Computed values

GFN1-xTB (tight binding) gives ordered W0.75Mo0.25Se2 in P-6m2, No. 187 (under biaxial strain of -0.5% in the (0001) plane) a theoretical minimum direct energy gap of 1.353 eV.

PBEsol gives tetragonal rutile vanadium(IV) oxide (under biaxial strain of +2.4% in the (001) plane) an average volume per atom of 9.9 Å³ per atom. Experiment gives unstrained VO2 (P42/mnm) a volume of 9.77 Å³/atom (diffraction).

PBE gives Zn2As2O7 (zinc pyroarsenate) in C2/m, No. 12 (+1% [010] uniaxial strain) a CBM effective mass of 0.27 m0.

PBEsol predicts that chalcopyrite lithium selenoindate has a formation enthalpy of -0.84 eV/atom.

HSE06@PBE predicts that YTaO4 (yttrium orthotantalate) in I-4m2, No. 119 has a theoretical minimum direct energy gap of 4.912 eV. In the lab, YTaO4 (C2/c) shows a band gap of 5.0 eV (transmittance).

PET-OMat-S (machine-learned potential) predicts that Al2Co3Mn3 in P-4m2, No. 115 has a frequency of the lowest Γ-point optical mode (negative values denote imaginary frequencies) of 130.8 1/cm.

vdW-DF-cx predicts that PtMoSe4 in P-6m2, No. 187 has a mean density of states in a window of roughly ±0.2 eV centred on EF of 0.552 states/eV per atom.

HSEsol predicts that ordered ScIn0.5Ga0.5O3 in R3, No. 146 has a theoretical Eg of 4.88 eV.